Calculated properties

DFT-r2SCAN gives SrHfO3 in #62 a volume of 13.7 Å³/atom.
vdW-DF2 predicts that strontianite (SrCO3) in #62 has a formation energy of -2.47 eV/atom. In the lab, SrCO3 (Pnma) shows a formation enthalpy of -1220.1 kJ/mol (298 K).
PBE+D3 gives beta-PbO2 a calculated band gap of 0.00 eV. Measurements on it find an optical gap of 1.7 eV (β).
r2SCAN+D3 predicts that GdSi in #62 has a volume of 21.9 Å³/atom. In experiments on it, the volume is 22.12 Å³/atom (diffraction).
DFT-HSE06 predicts that LaPt in #63 has a lattice constant a of 3.965 Å, a lattice constant b of 11.751 Å and a lattice constant c of 4.343 Å. When it is measured, a = 3.974, b = 11.037, c = 4.558 Å (on the paper's own axes).
r2SCAN0 gives scheelite-type CaMoO4 a bulk modulus of 87 GPa. As measured, it has a bulk modulus of 80.5 GPa (single crystal, 298 K, Reuss value from single-crystal elastic constants).
MS2 gives C15 ZrCr2 in Fd-3m an isotropic shear modulus of 45.6 GPa, an isotropic Young's modulus of 127 GPa, an isotropic Poisson's ratio of 0.391, an elastic constant C11 of 241 GPa, an elastic constant C12 of 170 GPa and an elastic constant C13 of 170 GPa.
r2SCAN+D4 gives antifluorite Mg2Sn a volume of 25.5 Å³/atom. Measurements on it find a volume of 25.80 Å³/atom (diffraction).